Calculated properties

## TiSi(010) slab in Cmcm, orthorhombic, 14.0 Å film
HSE12s results
remark: doubtful: it includes the strain energy of another functional's geometry
surface energy: 2.1 J/m2

## Au5Ag6Cu in Immm
EAM (force field) results
remark: without LO-TO splitting
highest-frequency Γ mode without LO–TO splitting: 166 cm⁻¹

## TiRuSi in Pnma, orthorhombic, $\mathrm{As_{Si}}$ defect, 1 in 8
r2SCAN results
density of states within about 0.4 eV of the Fermi energy: 0.474 states/eV per atom

## MgCuSb in P63mc, (10-10) surface, 15.0 Å film
r2SCAN results
density of states within about 0.2 eV of the Fermi energy: 0.151 states/eV per atom

## Ca$_2$Mg$_3$Ir(10$\bar{1}$0) slab in P6$_3$/mmc, hexagonal, 5.1 Å film
HSE06 results
computed band-gap energy: 0.0 eV

## Cu$_3$PS$_4$ in Pmn2$_1$, orthorhombic
M08-HX results
computed largest energy gap near the Fermi level: 4.852 eV
computed energy gap between occupied and unoccupied states: 4.852 eV

## TaMn$_2$Ge(110) slab in Fm$\bar{3}$m, cubic, 10.4 Å film
LDA results
computed band-gap energy: 0.0 eV

## Ta$_3$MoAsP$_3$ in Amm2, orthorhombic, $\mathrm{V_{Ta}}^{0}$ defect (next to 2 As and 4 P), 24-atom cell, from the pure elements
r2SCAN results
defect formation energy: 3.6 eV

## In$_5$Ga$_2$PSb$_6$ in R3m, rhombohedral, $\mathrm{Sn_{In}}$ defect (site 4 of 5), 20% Sn
B3LYP results
computed energy gap between occupied and unoccupied states: 0.000 eV

## M'-YTaO$_4$, $\mathrm{Ca_{Ta}}$ defect, 1 in 4
SevenNet-l3i5 (machine-learned potential) results
energy of substitution: 7.7 eV

## In$_3$GaSe$_3$S, $\mathrm{S_{In}}^{0}$ defect (next to 1 Ga and 3 Se) in a sheet, 32-atom cell
r2SCAN+D3(BJ)-ATM results
remark: doubtful
VBM depth below vacuum: 6.0 eV

## AgGaO$_2$ in Pna2$_1$, orthorhombic
r2SCAN+rVV10 results
computed band-gap energy: 0.7 eV
experimental value: band gap = 2.19 eV (powder)

## La$_2$CuZnSi$_2$ in P$\bar{6}$m2, hexagonal
PBEsol results
remark: without LO-TO splitting
highest-frequency Γ mode without LO–TO splitting: 331 cm⁻¹

## AcCuTeO$_6$ in P312, trigonal, $\mathrm{V_{O}}^{0}$ defect, 27-atom cell
HISS results
computed largest energy gap near the Fermi level: 3.103 eV
computed energy gap between occupied and unoccupied states: 3.103 eV
total magnetic moment per cell: 4 μ_B
largest on-site spin moment: 1.160 μ_B

## Au$_4$InSb$_3$ in Cm, monoclinic
r2SCAN results
remark: doubtful: it includes the strain energy of another functional's geometry
mixing energy relative to AuSb and AuIn in the P21/m structure: 5.014 meV per atom

## Ca$_5$Au$_4$Ge(110) slab in P4/mmm, tetragonal, 5.0 Å film
optB88-vdW results
remark: doubtful
density of states within about 0.2 eV of the Fermi energy: 0.566 states/eV per atom

## EuCrO4 in I41/amd, (100) surface, 7.3 Å film
SOGGA results
largest on-site spin moment: 6.348 μ_B

## Ca$_2$Pt$_3$CuAs$_4$ in P$\bar{4}$m2, tetragonal, $\mathrm{V_{As}}^{0}$ defect (site 1 of 3), 30-atom cell
HSE06 results
density of states within about 0.4 eV of the Fermi energy: 0.323 states/eV per atom

## zircon ScVO$_4$, $\mathrm{S_{O}}$ defect, 1 in 24
r2SCAN results
energy of substitution: 4.1 eV

## RbLi2F3 in I4/mmm, (100) surface, 7.7 Å film
HISS results
computed minimum vertical band gap: 8.551 eV

## Sb6S2Te7 in C2/m
r2SCAN results
remark: doubtful: the gap is so narrow that the bands may be inverted
hole effective mass (harmonic mean over directions): 0.327 m0

## La4Ni3O8 in I4/mmm
PBEsol+DMFT results
maximum long-time d-shell magnetic moment in the paramagnetic phase: 0.484 μ_B
maximum short-time (τ = 0) d-shell moment: 1.055 μ_B

## Ga$_4$GeSb$_2$Te(100) slab in I$\bar{4}$2m, tetragonal, 9.0 Å film
LDA results
remark: doubtful: it includes the strain energy of another functional's geometry
surface energy: 0.9 J/m2

## La$_3$GeN in C2/m, monoclinic, $\mathrm{H_{i}}^{0}$ defect, 30-atom cell, from the pure elements
PET-MAD-S 1.6 (machine-learned potential) results
defect formation energy: 0.0 eV

## La3IrAu in Cmcm
r2SCAN results
density of states within about 0.4 eV of the Fermi energy: 0.886 states/eV per atom

## IrRh$_2$Pt(110) slab in P4/mmm, tetragonal, 9.6 Å film
r2SCAN+SOC results
surface energy: 2.7 J/m2

## Ba3Pd3Cu, (001) film, about 15 Å thick (on the ordered crystal's own axes)
MS0 results
WF: 2.4 eV

## GaAl$_3$As$_2$SbP in Pm, monoclinic
PET-OMAD-S+D3(BJ) (machine-learned potential) results
isotropic aggregate V$_P$: 5.313 km s⁻¹
speed of sound (shear waves, polycrystal): 2.905 km s⁻¹
θ$_D$ from elastic constants: 339.8 K

## FePt$_5$Zn$_4$(110) slab in P4/mmm, tetragonal, 7.9 Å film
r2SCAN results
computed band-gap energy: 0.0 eV

## Ti$_3$VMn$_4$ in P4/mmm, tetragonal
vdW-DF-cx results
density of states within about 0.4 eV of the Fermi energy: 1.023 states/eV per atom

## B-V$_2$O$_5$ in C2/c, monoclinic, $\mathrm{Bi_{V}}$ defect, 1 in 8
optB86b-vdW results
remark: doubtful: it includes the strain energy of another functional's geometry
energy of substitution: 5.9 eV

## Ti3Co4Cu in R-3m, neutral Cu-on-Ti antisite (8-fold site), 32-atom cell, from the pure elements
optB88-vdW results
remark: doubtful: it includes the strain energy of another functional's geometry
defect formation energy: 0.9 eV